Simulation summary

Calculations on RhBa3 [No. 63] with r2SCAN yield an atomic volume of 43.9 Å³ per atom.
With rVV10, we obtain for TeAsCl [No. 186] a wavenumber of the lowest-lying optical phonon at the Brillouin zone centre (negative if imaginary) of 27.20 1/cm.
Calculations on Ru3Ta3GeSi2 [No. 189] with LAK (remark: doubtful: it includes the strain energy of another functional's geometry) yield a ΔEf of -0.57 eV/atom.
With PBEsol, we obtain for AgLa [No. 62] a density of states within about 0.4 eV of the Fermi energy of 0.997 states/eV per atom.
Calculations on a (100)-oriented Cd5S3Se2 surface [No. 71] (3.9 Å thick) with HSE06 yield a calculated band gap Eg of 2.43 eV.
Calculations on Ni3PtCoFeV2 [No. 44] with vdW-DF2 yield a calculated band gap Eg of 0.00 eV.
Calculations on a substitutional Bi impurity at the Zn site (Bi_Zn) (site 1 of 2) in beta-ZnP2 [No. 14] (1/16 substitution) with r2SCAN+rVV10 yield a calculated maximum bandgap in the neighbourhood of the Fermi energy of 0.397 eV and a calculated energy gap between occupied and unoccupied states of 0.000 eV. Experimentally, undoped ZnP2 (beta, monoclinic, P21/c) has a band gap of 1.6 eV (exciton optical spectroscopy).
Calculations on TiSiGe [No. 6] with r2SCAN yield a ρ_calc of 5.438 g cm⁻³, a mean NN distance of 2.542 Å, a mean bond length at the Si site for 8-fold coordination of 2.644 Å and a mean bond length at the Ge site for 8-fold coordination of 2.641 Å.
Calculations on a slab model of the (110) surface of NbTi (about 10 Å thick, with aluminum in place of the outermost niobium) with LDA yield a density of states within about 0.2 eV of the Fermi energy of 1.304 states/eV per atom.
With PET-OMat-S (machine-learned potential), we obtain for Ta3NbPt8 [Immm] (remark: doubtful: the cell and its end members may not have kept one structure) an alloy formation enthalpy from the I4/mmm parent compounds TaPt2 and NbPt2 of -0.904 meV atom⁻¹.
With r2SCAN, we obtain for a (110)-oriented Zn5AgPt4 surface [No. 123] (8.0 Å thick) a WF of 4.68 eV.
Calculations on a neutral vacancy on the Cr sublattice (V_Cr) in Co2CrGe [No. 225] (32-atom supercell, referenced to the pure elements) with r2SCAN yield a defect formation enthalpy ΔHf of 1.86 eV.